Simulation summary

LiAgC2 [P-6m2], +3% biaxial strain in the (0001) plane, other dimensions held | DFT-HSE06 | effective mass of electrons: 0.37 m0
Zn4SiGe3O12 [Cm, monoclinic] | evGW0@r2SCAN | computed lowest direct band-gap energy E_dir: 5.874 eV
Ag7Au2Sn3 [P3m1, trigonal] | DFT-PBEsol | computed band gap E_g: 0.00 eV
ordered TaW0.8Mo0.2 [P4/mmm, tetragonal] | DFT-PBEsol | elastic stiffness constant C33: 389.0 GPa | elastic stiffness constant C44: 74.58 GPa | VRH Poisson's ratio: 0.358 | aggregate compressional wave velocity V_P: 4.595 km/s | aggregate shear-wave velocity V_S: 2.160 km/s | Θ_D (elastic): 284.6 K
fluorite-type SnO2 | MACE-MPA-0 (machine-learned potential) (remark: doubtful: it includes the strain energy of another functional's geometry) | E_form: -1.61 eV per atom; vs expt.: SnO2 (rutile, P42/mnm): formation enthalpy -576.9 kJ/mol, or -1.993 eV/atom
Nb2N [I4_1/amd, tetragonal] | DFT-r2SCAN | D_calc: 8.314 g/cm^3 | average distance from each atom to its closest neighbor: 2.157 Å | a: 4.414 Å | unit-cell edge length c: 8.194 Å | Nb-site bond length averaged over the 3 nearest neighbours: 2.192 Å; vs expt.: Nb2N (β, hexagonal, L'3 type, P63/mmc): density 8.33 g/cm³ (directly measured density)
Ca6SnSiO2 [P4/mmm, tetragonal] | SOGGA11 | bulk modulus K: 46 GPa
ordered Ta1.5Nb0.5Si [Cmcm, orthorhombic] | DFT-PBEsol | average volume per atom: 15.9 A^3/atom
HfCuCd [P-62m, hexagonal] | DFT-r2SCAN | D_calc: 11.16 g/cm^3 | average distance from each atom to its closest neighbor: 2.682 Å | a: 7.184 Å | unit-cell edge length c: 3.538 Å | Cd-site bond length averaged over the 12 nearest neighbours: 2.957 Å
Ti5WRu4 [P4/mmm, tetragonal] | r2SCAN+rVV10 | electronic density of states near the Fermi level (within about 0.2 eV): 0.405 states/eV per atom
IrNi3Cu3Al [R3m, rhombohedral] | PET-OMat-S (machine-learned potential) | average volume per atom: 12.0 A^3/atom
AgVI4 [C2, monoclinic] | MACE-MPA-0 (machine-learned potential) | E_form: -0.52 eV per atom